Crystal & Space group & Case & lab value & Theory & Remark & Highest optical phonon frequency at Γ [cm-1] \\
\hline
HfSc$_3$In$_4$ & I4/mmm & - & - & SevenNet-l3i5 (machine-learned potential) & without LO-TO splitting & 204 \\
ordered Y$_3$MgAl$_{0.5}$In$_{1.5}$ & I4mm & on the lattice of Y6Zn2AlIn3 & - & PET-MAD-S 1.6 (machine-learned potential) & without LO-TO splitting & 243 \\
ordered RuGe$_{0.5}$Si$_{0.5}$ & Fm$\bar{3}$m & - & - & DFT (PBEsol) & without LO-TO splitting & 276 \\
ordered ZnS$_{0.6}$Te$_{0.4}$ & C2 & +1.5% uniaxial strain along [010] & - & HSE06 hybrid DFT & without LO-TO splitting & 304 \\
TiTaMoAl & F$\bar{4}$3m & - & - & PET-OMAD-S (machine-learned potential) & without LO-TO splitting & 333 \\
ordered Mg$_{0.2}$Cd$_{0.4}$Hg$_{0.4}$Te & I$\bar{4}$m2 & - & - & PET-MAD-S 1.6 (machine-learned potential) & without LO-TO splitting & 266 \\
NbAl$_5$ & Amm2 & - & - & DFT (PBEsol) & without LO-TO splitting & 319 \\
Be$_4$Se$_3$O & P$\bar{4}$3m & -1% uniaxial strain along [110] & - & N12 & without LO-TO splitting & 675 \\
Hg2Pb2AsP2Sb & C2 & - & - & PET-MAD-S 1.6 (machine-learned potential) & without LO-TO splitting & 270 \\
ordered In$_{0.75}$Al$_{0.25}$N & R3m & - & - & HSE06 hybrid DFT & without LO-TO splitting & 768 \\
A15 iron & Pm$\bar{3}$n & +2.4% biaxial strain in the (001) plane & - & MEAM (force field) & without LO-TO splitting & 395 \\
Rb$_4$AuHCl$_2$ & P2/m & - & - & DFT (PBEsol) & without LO-TO splitting & 423 \\
YSc$_4$GaN$_6$ & Pmmm & - & - & DFT (PBEsol) & without LO-TO splitting & 648 \\
SrCu$_2$Sn$_2$ & C2/m & +1% uniaxial strain along [001] & - & DFT (PBEsol) & without LO-TO splitting & 206 \\
AgCuSb & F$\bar{4}$3m & -1.5% biaxial strain in the (001) plane & - & DFT (PBEsol) & without LO-TO splitting & 191 \\
ordered Cd$_{0.75}$Hg$_{0.25}$Se & R3m & - & - & DFT (PBEsol) & without LO-TO splitting & 191 \\
LaRhGe3 & I4mm & on the lattice of LaCoGe3 & unstrained LaRhGe3 (body-centred tetragonal, non-centrosymmetric, I4mm): highest zone-centre phonon = 267.1 cm⁻¹ (single crystal, 10 K, Raman scattering) & HSE06 hybrid DFT & without LO-TO splitting & 293 \\
PNO$_2$F$_6$ & C2/m & at 3 GPa & - & rVV10 & without LO-TO splitting & 2313 \\
Ti$_3$Mn & Immm & - & - & r2SCAN meta-GGA & without LO-TO splitting & 282 \\
Mo$_3$AsP$_2$ & P$\bar{6}$m2 & - & - & PET-OMat-S (machine-learned potential) & without LO-TO splitting & 430 \\
RbInO$_2$ & R$\bar{3}$m & - & - & PBEsol+D3 & without LO-TO splitting & 475 \\
BaCu$_3$O$_4$ & Cmmm & - & - & CHGNet 0.3.0 (machine-learned potential) & without LO-TO splitting & 520 \\
GaB4N4P & R3m & - & - & PET-MAD-S 1.6 (machine-learned potential) & without LO-TO splitting & 1158 \\
Rb2Sc2F4Br3Cl & I4mm & -4.5% biaxial strain in the (001) plane, other dimensions held & - & DFT (PBEsol) & without LO-TO splitting & 708 \\